Simulation summary

At the HSE06 level, indium nitride (InN) (P4₂/mnm) (biaxially strained by -1% in the (001) plane) shows a calculated band gap of 0.88 eV. As measured, unstrained InN (P63mc) has a band gap of 0.7 eV (photoluminescence).
At the WC level, NaLiCuF6 (P312) shows a calculated band gap of 0.00 eV.
According to r2SCANh, beryllium telluride (BeTe) (F4̄3m) (+4.5% [110]/[001] shear strain) has a calculated smallest direct gap of 4.065 eV, an energy relative to the unstrained cell of 7.578 meV/atom and a shear stress of 2.390 GPa. In experiments on unstrained BeTe (F-43m), the smallest direct gap is 4.2 eV.
At the HSE06+D3(BJ) level, C₁₃H₉NSe (P2₁2₁2₁) (1 GPa) shows a volume of 9.8 Å³/atom. In the lab, C13H9NSe (P212121) at ambient pressure shows a volume of 10.91 Å³/atom (163 K, diffraction).
According to SevenNet-0 (machine-learned potential), Pb₂H₃Br (P3̄m1) (remark: doubtful: it relaxed to a cell whose proportions differ from the given one's by over 8%) has an elastic constant C11 of -44.21 GPa, an elastic constant C12 of 132.8 GPa, an elastic constant C13 of 29.16 GPa, an elastic constant C33 of 51.91 GPa and an elastic constant C44 of 13.47 GPa.
According to TASK, Na₂MgTiS₄ (I4̄2m) has a mean electron effective mass of 1.58 m_e.
At the WC level, Sr2TaO4 (I4/mmm) (+3% uniaxial strain along [100], other dimensions held) shows a density of states within about 0.2 eV of the Fermi level of 0.379 states/eV per atom.
At the LDA level, Co₅Ge₃ (Cmmm) shows a density of states within about 0.2 eV of the Fermi level of 0.695 states/eV per atom and a largest spin moment on one atom of 0.000 μB.
According to PBEsol, CoNi₂Hg (P4/mmm) (at the lattice parameters of CoNi₂Zn) has a bulk modulus of 371 GPa.
According to r2SCAN, MnGa₂SbO₈ (Cmmm) has a lattice constant a of 6.325 Å, a lattice constant b of 6.462 Å, a lattice constant c of 5.985 Å, a density of 6.029 g/cm³ and a mean distance to the nearest neighbour of 1.904 Å.
According to r2SCAN+rVV10, Ga₅B₂N₅P₂ (R3m) (at the lattice parameters of Al₅B₂N₅P₂) has a density of states within about 0.4 eV of the Fermi level of 0.216 states/eV per atom.
According to PET-OMat-S (machine-learned potential), Ti₄RuAu (P4/mmm) (remark: without LO-TO splitting) has a highest zone-center phonon frequency of 319 cm-1.